Computed values

At the r2SCAN level, As₂In₄NP (space group Cm) (under 0.5 GPa) shows an atomic volume of 24.0 Å3/atom.
At the HSE06+D3(BJ) level, C₄F₁₂P₂ (space group P1̄) shows an atomic volume of 14.4 Å3/atom.
At the LDA level, NTi (space group P6̄2m) shows an atomic volume of 10.0 Å3/atom. In the lab, NTi (Fm-3m) shows a volume of 9.51 Å³/atom (diffraction).
According to PBEsol, MgO₆Zn₅ (space group P3̄m1) (uniaxial [0001] strain of -0.5%) has an atomic volume of 9.6 Å3/atom.
According to PBEsol, Zr3IrCu2Zn3 (space group P-62m) has an atomic volume of 15.8 Å3/atom.
According to PET-OMat-S+D3(BJ) (machine-learned potential), H₂S₃SeY₂ (space group Pm) (uniaxial [010] strain of +1.5%) has an atomic volume of 21.6 Å3/atom.
According to WC, CrNb₃ (space group P4/mmm) has an atomic volume of 16.0 Å3/atom.
At the HSE06 level, CrF₅Rb₂ (space group P4/mmm) shows an atomic volume of 19.4 Å3/atom. In experiments on CrF5Rb2 (Pnma), the volume is 16.11 Å³/atom (diffraction).
At the PBEsol level, As₆C₆Mn₂Ru (space group P3̄1m) shows an atomic volume of 20.0 Å3/atom.
At the PBEsol level, InAlPAs (space group R3m) (-0.5% biaxial strain in the (0001) plane) shows an atomic volume of 23.9 Å3/atom.
According to r2SCAN, wurtzite-stannite CdCu₂Se₄Si (uniaxial [100] strain of -1%) has an atomic volume of 22.3 Å3/atom.
According to LDA, MgCd5S2Te4 (space group P3m1) has an atomic volume of 29.3 Å3/atom.